Formula & Symmetry & Case & Functional & Remark & Result & experiment \\
\hline
InGa2AlP4 (indium gallium aluminum phosphide) & P-42m & - & DFT-PBEsol & - & calculated E_gap 1.4 eV & - \\
Sn3Se2Te & C2/c & lattice parameters set to Pb3Se2Te values & DFT (r2SCAN) & - & mean nearest-neighbour distance 2.956 Å; average nearest-neighbor distance at the 6-coordinate Sn site 3.155 Å & - \\
SrCaPb2TeSe3 & Pm & - & DFT-PBEsol & - & mean atomic volume 30 Å³/atom & - \\
BaIn2Ga2 & I4/mmm & +3.6% biaxial strain in the (110) plane, other dimensions held & DFT-PBEsol & - & minimum optical phonon frequency ω_min at the Γ point (imaginary modes negative) 42.59 1/cm & - \\
CsRbCdMg2O4 & Cm & - & DFT-PBEsol & doubtful & hole effective mass (harmonic mean over directions) 2.298 mₑ & - \\
intermetallic SrCaAu2Sn2 & P-3m1 & - & DFT-PBEsol & - & in-plane ρλ product 23.98 10⁻¹⁶ Ω m²; ρλ figure of merit for c-axis transport 26.18 10⁻¹⁶ Ω m²; Poisson's ratio (Voigt–Reuss–Hill average) 0.246; polycrystalline P-wave velocity 3.513 km s⁻¹; transverse acoustic velocity v_T in polycrystalline form 2.040 km s⁻¹; Debye temperature from elastic constants 231.4 K & - \\
GaAlAsSb & Pmm2 & -2.4% biaxial strain parallel to (001) & DFT-PBEsol & - & ΔE vs. the undeformed cell 9.296 meV atom⁻¹; ⟨σ_∥⟩ (tension positive) -2.473 GPa & - \\
pyrochlore Lu2Zr2O7 & Fd-3m & - & DFT-PBEsol & - & K_0 178 GPa & - \\
Ga2NAs & P3m1 & +0.5% biaxial strain parallel to (0001) & rMS-RPBEl & - & mean atomic volume 17 Å³/atom & - \\
Sr2CdO3 (strontium cadmium oxide) & Imm2 & +1.6% biaxial strain parallel to (001) & DFT-PBEsol & - & distance from cadmium to the furthest atom in its first coordination sphere 2.529 Å; ε_⊥ (normal to the (001) plane) -1.159 % & - \\
Pb6S2Se3Te & P2/m & - & r2SCAN+rVV10 & - & calculated smallest direct gap 0.523 eV & - \\
intermetallic Er4Au3Li & P4/mmm & - & PET-OMat-S (machine-learned potential) & not the ground state & E_f -0.7 eV atom⁻¹ & - \\
RbIrTe2 (rubidium iridium telluride) & P63/mmc & lattice parameters set to CsIrTe2 values & DSH & - & calculated smallest direct gap 1.634 eV & - \\
SnTiSe2Te2 & P2/m & - & rVV10 & - & K_0 31 GPa & - \\
HfSn2S6 & R-3 & at 1 GPa & HSE06+D3(BJ) & - & minimum optical phonon frequency ω_min at the Γ point (imaginary modes negative) 38.69 1/cm & - \\
Sr2Mn2OTe2F2 & I4/mmm & -1.5% uniaxial strain along [110] & r2SCAN+rVV10 & - & mean atomic volume 20 Å³/atom & - \\
wurtzite cadmium selenide & P63mc & -2.25% strain applied along the [11-20] axis & optB86b-vdW & - & mean atomic volume 29 Å³/atom & unstrained CdSe (P63mc): volume = 28.05 Å³/atom (diffraction) \\
Cd4Zn3S6Se & R3m & +0.5% biaxial strain parallel to (0001) & hybrid DFT (HSE06) & - & a-axis length 4.054 Å; c lattice constant 69.81 Å; density ρ 4.598 g/cm³; mean nearest-neighbour distance 2.450 Å; minimum first-shell distance around Se 2.458 Å; distance from selenium to the furthest atom in its first coordination sphere 2.592 Å & - \\
MgCu4P2 & P42/mnm & -2.4% biaxial strain in the (001) plane & DFT-PBEsol & - & mean atomic volume 13 Å³/atom & - \\
In4NAs3 & Pmm2 & - & GAM & - & density of states within about 0.4 eV of the Fermi energy 0.080 states/eV per atom & - \\
CdZnS2 (cadmium zinc sulfide) & P-4m2 & +0.8% strain applied along the [001] axis & hybrid DFT (HSE06) & - & calculated smallest direct gap 2.351 eV & - \\
P2Te5 & C2/m & - & rVV10 & - & mean atomic volume 31 Å³/atom & - \\
intermetallic TiW2Al2 & P4/mbm & - & DFT-PBEsol & - & minimum optical phonon frequency ω_min at the Γ point (imaginary modes negative) 75.11 1/cm; basal-plane ρ_e-ph at room temperature 61.46 μΩ cm; phonon-induced electrical resistivity in the c direction at room temperature 38.61 μΩ cm; electron-phonon coupling parameter 0.373; mean free path of electrons at room temperature 4.817 nm & - \\
Ni2CuAuSn8 & I4/mmm & - & PET-OMat-S (machine-learned potential) & - & mean atomic volume 23 Å³/atom & - \\